Simulation summary

When Mg2PbSe3 (P-3m1) is calculated with RPBE, the mean atomic volume is 24.6 Å³/atom.
We ran DFT (PBE) on PtIrGe2 (Pmc21) (-3.6% biaxial strain in the (010) plane, other dimensions held) and found that its average nearest-neighbor distance is 2.454 Å, its d_min(Ge–first shell) is 2.446 Å and its largest Ge–ligand distance in the first coordination shell is 2.870 Å.
When Cd4S3Se (Pm) is calculated with DFT (PBEsol) (remark: doubtful), the ε(0) is 10.0.
We ran MACE-MPA-0 (machine-learned potential) on RhCu3Al8 (C2) and found that its lowest q = 0 optical phonon frequency ν_opt (minus sign if imaginary) is 91.87 1/cm.
We ran PET-OMat-S (machine-learned potential) on ordered Ta0.5Nb0.5VN2 (Pmm2) and found that its lowest q = 0 optical phonon frequency ν_opt (minus sign if imaginary) is 188.1 1/cm.
We ran r2SCAN+rVV10 on PdSe2 (Pa-3) (+3% biaxial strain in the (010) plane, other dimensions held) and found that its average nearest-neighbor distance is 2.473 Å, its d_min(Se–first shell) is 2.404 Å and its largest Se–ligand distance in the first coordination shell is 2.690 Å.
We ran DFT-LDA on NiPtRu2 (P4/mmm) (remark: doubtful: it includes the strain energy of another functional's geometry) and found that its formation enthalpy is 0.14 eV per atom.
When ordered Cd0.5Zn0.5Te (P3m1) is calculated with DFT (PBEsol), the C33 is 86.74 GPa, the C44 is 14.71 GPa, the ν_H is 0.326, the longitudinal wave speed c_L in a polycrystal is 3.425 km s⁻¹, the polycrystalline transverse sound velocity is 1.739 km s⁻¹ and the elastic Debye temperature θ_D is 184.7 K.
When SiGe5 (I-4m2) is calculated with DFT-LDA, the formation enthalpy is 0.01 eV per atom.
We ran HSE06@PBE on ordered RbBr0.5I0.5 (P4/mmm) (on the lattice of Cs2BrI) and found that its calculated E_g (direct) is 4.031 eV.
We ran rSCAN on VPtSi (F-43m) (on the lattice of VCoSi) and found that its magnetic moment is 0.32 μB per atom.
When an atomically thin sheet of MoS2 (+1.6% biaxial strain in its plane) is calculated with PET-OMAD-S (machine-learned potential), the lowest q = 0 optical phonon frequency ν_opt (minus sign if imaginary) is 256.6 1/cm.
When tetragonal HfO2 (+2% uniaxial strain along [001]) is calculated with DFT (PBE), the E_strained − E_unstrained is 2.997 meV per atom and the applied uniaxial stress (σ > 0 for tension) is 4.852 GPa.
We ran DFT-LDA on AgInO (P-42m) (remark: doubtful: it includes the strain energy of another functional's geometry) and found that its formation enthalpy is -0.33 eV per atom.
We ran DFT-LDA on InCd2YO5 (P63/mmc) and found that its calculated E_g (direct) is 0.930 eV.
We ran DFT (r2SCAN) on Sc3GaAl2N6 (Amm2) (+1.2% biaxial strain in the (100) plane) and found that its largest Sc–ligand distance in the first coordination shell is 2.237 Å and its lattice strain Δd/d_0 of the (100) planes is -0.884 %.
When Ru2NbTi (Fm-3m) (at 15 GPa) is calculated with DFT (PBE), the average band velocity magnitude at E_F is 3.555 10⁵ m/s.
When HfSiO4 (Ima2) (-0.5% uniaxial strain along [100]) is calculated with DFT (PBE), the E_strained − E_unstrained is 0.175 meV per atom and the applied uniaxial stress (σ > 0 for tension) is -0.372 GPa.
When h-BN (at 3 GPa) is calculated with DFT (PBEsol), the calculated E_g (direct) is 3.184 eV. Measurements on BN (hexagonal layered, P63/mmc) find a smallest direct gap of 6.36 eV (film, 300 K, photocurrent excitation spectroscopy).
When WGa3Al3O12 (R3) (at 6 GPa) is calculated with DFT (PBEsol), the mean atomic volume is 9.3 Å³/atom.
We ran DFT (PBEsol) on SnSi3Ge4 (P-43m) (remark: doubtful: the gap is so narrow that the bands may be inverted) and found that its hole effective mass (harmonic mean over directions) is 0.107 m_e.
We ran DFT (r2SCAN) on Pd2BaSb2 (P4/mmm) (-2% biaxial strain in the (001) plane) and found that its mean density of states in a window of roughly ±0.2 eV centred on E_F is 0.498 states/eV per atom, its E_strained − E_unstrained is 7.268 meV per atom and its average of the two in-plane principal stresses (tension taken as positive) is -2.240 GPa.
We ran MACE-MPA-0 (machine-learned potential) on BiSbAs2O10 (P-1) and found that its bulk modulus B_0 is 55 GPa.
We ran DFT (PBEsol) on ordered W0.75Mo0.25O3 (I4mm) (+2.4% biaxial strain in the (001) plane, other dimensions held) and found that its calculated band-gap energy is 0.28 eV.
When VTaK2O6 (Amm2) (-2.25% biaxial strain in the (001) plane) is calculated with DFT (PBEsol), the unit-cell parameter a is 7.422 Å, the b-axis length is 5.527 Å, the cell parameter along the c axis is 5.824 Å, the density is 5.645 g cm⁻³, the average nearest-neighbor distance is 1.976 Å and the d_min(K–first shell) is 2.667 Å.
We ran DFT (PBE) on Zn5CdS3Se3 (Cm) (-1.5% biaxial strain in the (001) plane) and found that its hole effective mass (harmonic mean over directions) is 0.343 m_e.
We ran SevenNet-l3i5 (machine-learned potential) on ordered ZrGe0.5Si0.5O4 (C2/m) and found that its formation enthalpy is -2.58 eV per atom.
We ran DFT (PBE) on Y3GaAs4 (P3m1) (at 8 GPa) and found that its mean atomic volume is 26.1 Å³/atom.
We ran DFT (PBE) on In2Sn2AgAu (P-6m2) and found that its mean atomic volume is 24.1 Å³/atom.
When ordered Ga0.8Al0.2N (I-4m2) (+1.5% biaxial strain in the (100) plane, other dimensions held) is calculated with DFT (PBE), the calculated E_g (direct) is 1.676 eV. Measurements on Ga0.8Al0.2N (alloy, P63mc) find a band gap of 3.81 eV (film, photoluminescence peak).
We ran PET-OMat-S+D3(BJ) (machine-learned potential) on CuYSe2 (P21/c) (-1.5% biaxial strain in the (100) plane) and found that its E_strained − E_unstrained is 4.002 meV per atom and its average of the two in-plane principal stresses (tension taken as positive) is -2.151 GPa.
We ran GFN1-xTB (tight binding) on ordered AgCl0.6I0.4 (Immm) (+3% biaxial strain in the (001) plane, other dimensions held) and found that its E_strained − E_unstrained is 16.48 meV per atom and its average of the two in-plane principal stresses (tension taken as positive) is 3.309 GPa.